Q: What does DFT (r2SCAN) give for CaSe in P63/mmc?
A: The mean atomic volume is 26.6 Å3/atom.

Q: What does rev-vdW-DF2 give for hexagonal ZnIn<sub>2</sub>S<sub>4</sub> in P6<sub>3</sub>mc?
A: The mean atomic volume is 23.1 Å3/atom.
Experimentally, ZnIn2S4 (P63mc) has a volume of 22.63 Å³/atom (diffraction).

Q: What does SG4 give for hexagonal Au<sub>2</sub>Sn<sub>3</sub> in P6<sub>3</sub>/mmc?
A: The mean atomic volume is 23.7 Å3/atom.

Q: What does DFT-PBEsol give for orthorhombic MgPrPtIn<sub>3</sub> in Pmma?
A: The mean atomic volume is 22.2 Å3/atom.

Task: estimate the AM05 result for Mg2PtSn in P63/mmc.
Answer: mean atomic volume 19.6 Å3/atom

Q: What does DFT-PBEsol give for Mn2Fe7Co in P1?
A: The mean atomic volume is 10.8 Å3/atom.

Q: What does DFT (r2SCAN) give for orthorhombic ordered CdS<sub>0.6</sub>Te<sub>0.4</sub> in Imm2?
A: The mean atomic volume is 29.0 Å3/atom.

Task: estimate the SCAN+rVV10 result for triclinic AsO in P-1.
Answer: mean atomic volume 15.5 Å3/atom

Q: What does DFT-PBEsol give for Li2AlPt3Pd6 in C2/m?
A: The mean atomic volume is 14.1 Å3/atom.

Q: What does DFT (r2SCAN) give for monoclinic CdAtCl in C2?
A: The mean atomic volume is 40.6 Å3/atom.

Task: estimate the DFT (r2SCAN) result for rhombohedral V<sub>5</sub>Co<sub>8</sub> in R-3m (remark: doubtful).
Answer: mean atomic volume 11.9 Å3/atom

Task: estimate the hybrid DFT (HSE06) result for monoclinic SrSbO<sub>2</sub>Cl in P2<sub>1</sub>/m.
Answer: mean atomic volume 21.6 Å3/atom

Task: estimate the r2SCAN+SOC result for orthorhombic In<sub>2</sub>AlN<sub>2</sub>As in Imm2.
Answer: mean atomic volume 17.2 Å3/atom

Q: What does DFT (r2SCAN) give for tetragonal AgSn in I4/m?
A: The mean atomic volume is 22.5 Å3/atom.

Q: What does hybrid DFT (HSE06) give for MgBeSn2As4 in I-4?
A: The mean atomic volume is 24.7 Å3/atom.

Task: estimate the r2SCAN+D3(BJ)-ATM result for monoclinic PdNb<sub>2</sub>Te<sub>6</sub> in C2/m.
Answer: mean atomic volume 27.5 Å3/atom

Task: estimate the SevenNet-0 (machine-learned potential) result for rhombohedral NaAlPb<sub>2</sub>O<sub>6</sub> in R3.
Answer: mean atomic volume 12.8 Å3/atom

Task: estimate the PET-MAD-S 1.6 (machine-learned potential) result for monoclinic CaAg<sub>2</sub>GeS<sub>2</sub>Se<sub>2</sub> in C2.
Answer: mean atomic volume 23.6 Å3/atom

Q: What does PET-OMat-S (machine-learned potential) give for orthorhombic Al<sub>3</sub>InPAsSb<sub>2</sub> in Amm2?
A: The mean atomic volume is 27.4 Å3/atom.

Task: estimate the EAM (force field) result for monoclinic Mg<sub>2</sub>Pd<sub>5</sub>Ag<sub>4</sub>Au in Cm.
Answer: mean atomic volume 16.6 Å3/atom

Task: estimate the DFT-PBEsol result for In3GaAsPSb2 in Amm2.
Answer: mean atomic volume 29.1 Å3/atom

Q: What does PET-MAD-S 1.6 (machine-learned potential) give for cubic Zr<sub>2</sub>MoRh in Fm-3m?
A: The mean atomic volume is 18.1 Å3/atom.

Task: estimate the DFT (r2SCAN) result for monoclinic Mg<sub>4</sub>Ag<sub>6</sub>InHg in P2/m.
Answer: mean atomic volume 18.4 Å3/atom

Q: What does DFT (r2SCAN) give for monoclinic LiAuS<sub>2</sub> in C2/m?
A: The mean atomic volume is 19.2 Å3/atom.